Simulation summary

1. Y3Ti2N4 (space group C2/m): r2SCAN meta-GGA electrical resistivity of a square nanowire 8 nm wide at 300 K (r2SCAN, with any SOC correction) 60.0 uOhm cm, Drude relaxation time at 300 K (r2SCAN, with any spin-orbit correction) 12.9 fs, r2SCAN Ziman electron-phonon resistivity at 77 K, SOC-corrected where applicable 3.81 uOhm cm, plasma frequency ω_p (r²SCAN, with any spin-orbit correction) 2.64 eV, temperature coefficient of the phonon-limited resistivity at 300 K (r2SCAN, with any spin-orbit correction) 0.442 % per K, maximum-to-minimum directional resistivity ratio from r2SCAN with any spin-orbit coupling correction 2.35
2. intermetallic TbCd3 (space group P6_3/mmc, no. 194): r2SCAN with the coupling to phonons Sommerfeld coefficient γ (r2SCAN, SOC-corrected where applicable) 6.30 mJ/(mol K²)
3. RbCr3O8 (rubidium chromium oxide) (space group C2/m, no. 12): r2SCAN+U bulk modulus B_0 32 GPa
4. fingerite (Cu11V6O26): r2SCAN+U, with PBEsol+U's ε∞ static ε_r 13.2
5. Sc2TeSe2 (space group Immm, no. 71): HSE06 hybrid DFT calculated bandgap 1.48 eV
6. CdZnTe2 (cadmium zinc telluride) (space group I-42d, no. 122): r2SCAN meta-GGA bulk modulus B_0 45 GPa
7. InAl2P3 (space group Cc): Boltzmann equation in r2SCAN relative coherence contribution to the lattice thermal conductivity at 300 K (BTE, r2SCAN) 0.45 %, highest-to-lowest directional ratio of lattice thermal conductivity κ_l at 300 K obtained by solving the BTE with r2SCAN force constants 1.21, minimum over directions of the lattice thermal conductivity κ_l at 300 K from r2SCAN Boltzmann transport 21.69 W m⁻¹ K⁻¹, mean phonon Γ/ω at 300 K (r2SCAN BTE) 0.48 %, r²SCAN-calculated mean κ_ph at 300 K 24.39 W m⁻¹ K⁻¹
8. Be2TeSe (space group I-42d, no. 122): r2SCAN's bands fitted to HSE06's (with spin-orbit coupling) E_CBM − E_VBM of the bands used (HSE06+SOC) 2.72 eV
9. Fe6Ga2C (iron gallium carbide) (space group P4/mmm, no. 123): r2SCAN meta-GGA enthalpy of formation -0.01 eV per atom
10. SrY2Se4 (space group Pnma): r2SCAN meta-GGA shear modulus 28 GPa, modulus of elasticity 72 GPa
11. Cs3MgH5 (cesium magnesium hydride) (space group I4/mcm, no. 140): r2SCAN+rVV10 mean atomic volume 23.7 A^3/atom; vs experimental value: volume = 24.90 Å³/atom (diffraction)
12. CuGa3P2Se2 (100) surface (space group Fmm2, no. 42): r2SCAN meta-GGA surface energy 0.62 J/m2